First-principles data

## trigonal Pt2SnS3Se3 [P3m1, #156], biaxially strained by -2.4% in the (0001) plane
PET-OMat-S+D3(BJ) (machine-learned potential) results
remark: doubtful: it relaxed to a cell whose proportions differ from the given one's by over 8%
mean atomic volume: 19.8 Å³/atom

## orthorhombic Ti4ZnCaO8 [Amm2, #38]
DFT (r2SCAN) results
mean atomic volume: 10.2 Å³/atom

## cubic SnRu8Hf4Ge3 [Pm-3m, #221]
PET-OMat-S (machine-learned potential) results
mean atomic volume: 15.6 Å³/atom

## rhombohedral Sb4MnSe8 [R-3m, #166], biaxially strained by +1.6% in the (0001) plane
SevenNet-l3i5 (machine-learned potential) results
mean atomic volume: 27.4 Å³/atom

## HfRhP [Pnma], +1.5% biaxial strain in the (001) plane
hybrid DFT (HSE06) results
mean atomic volume: 15.1 Å³/atom

## Cu3NbSe3Te [R3m]
DFT (LDA) results
mean atomic volume: 21.7 Å³/atom

## rhombohedral Bi2Ge3S3Te3 [R3m, #160]
rVV10 results
mean atomic volume: 28.1 Å³/atom

## tetragonal FeSi5 [I4/mcm, #140], biaxially strained by -3% in the (001) plane
MS-PBEl results
mean atomic volume: 12.4 Å³/atom

## 21R-SiC [R3m]
DFT-PBEsol results
mean atomic volume: 10.4 Å³/atom
observed: SiC (P3m1): volume = 10.33 Å³/atom (diffraction)

## monoclinic Pd8TeSe [C2, #5], biaxially strained by +1% in the (001) plane
DFT-PBEsol results
mean atomic volume: 15.7 Å³/atom

## monoclinic In3Cd2ZnV [C2/m, #12]
DFT-PBEsol results
mean atomic volume: 20.5 Å³/atom

## tetragonal CHN, at a pressure of 1.5 GPa
vdW-DF-cx results
mean atomic volume: 11.2 Å³/atom